α-GeSe, -1.6% biaxial strain in the (100) plane | DFT-LDA | volume: 20.7 Å³ per atom; vs experimental value: unstrained GeSe (Pnma): volume 22.57 Å³/atom (diffraction)
ordered Mg0.5Zn0.5O in #156, +2% biaxial strain in the (11-20) plane | rigid-ion Morse (force field) | volume: 12.0 Å³ per atom
rutile NbO2 | PET-OMAD-S (machine-learned potential) | volume: 11.7 Å³ per atom; vs experimental value: NbO2 (I41/a): volume 11.69 Å³/atom (diffraction)
Fe2PtNi9 in #123, -1% uniaxial strain along [100] | PET-OMat-S (machine-learned potential) | volume: 11.4 Å³ per atom
wurtzite CdS | Stillinger-Weber (force field) | volume: 24.8 Å³ per atom; vs experimental value: volume 25.12 Å³/atom (diffraction)
Ba2SbTaO6 in Fm-3m, at 2.5 GPa | DFT-LDA | volume: 14.6 Å³ per atom
NiPt in #166 | AM05 | volume: 12.9 Å³ per atom
B2 RuGa in Pm-3m | GGA-PBE | volume: 13.9 Å³ per atom; vs experimental value: volume 13.64 Å³/atom (diffraction)